| Crystal | Space group | System | Functional | Remark | Result | measured |
|---|---|---|---|---|---|---|
| 4H-germanium | - | -2.4% isotropic strain within the (0001) plane | PBE | without LO-TO splitting | highest zone-center phonon 295 cm⁻¹ | unstrained Ge (diamond cubic, Fd-3m): highest zone-centre phonon = 300.5 cm⁻¹ (300 K, micro-Raman spectroscopy) |
| lithium hexafluoroarsenate(V) | R$\bar{3}$ | under uniaxial strain of -1% in the [11$\bar{2}$0] direction | PBEsol | - | lattice constant c 13.23 Å; density 3.345 g/cm³; mean distance to the nearest neighbour 1.804 Å; shortest distance from As to its first shell of neighbours 1.770 Å; longest distance from As to its first shell of neighbours 1.771 Å; mean transverse strain 0.095 % | unstrained LiAsF6 (R-3): a = 5.016, c = 13.028 Å (powder XRD) |
| MnSe | I-4m2 | - | HSE06 | - | magnetic moment 0.00 μB per atom | - |
| Cd$_4$Hg$_2$SSe$_5$ | P3m1 | under uniaxial strain of -1% in the [0001] direction | r2SCAN | - | mean transverse strain 0.322 % | - |
| Co4GeSi3 | P21 | +1% uniaxial strain along [001] | PBEsol | - | lattice constant a 6.256 Å; lattice constant b 4.428 Å; lattice constant c 6.364 Å; density 7.396 g/cm³; mean distance to the nearest neighbour 2.313 Å; shortest distance from Ge to its first shell of neighbours 2.356 Å | - |
| SnSiC2 | P-4m2 | on the lattice of GeSiC2 | LDA | - | computed band gap 1.10 eV | - |
| palladium monoxide | F$\bar{4}$3m | - | PBE | - | density of states within about 0.2 eV of the Fermi level 1.716 states/eV per atom; mean Fermi velocity 2.844 10⁵ m/s | - |
| ordered Sn$_{0.5}$Si$_{0.5}$ | Pmma | - | PBE | - | bulk modulus 54 GPa | - |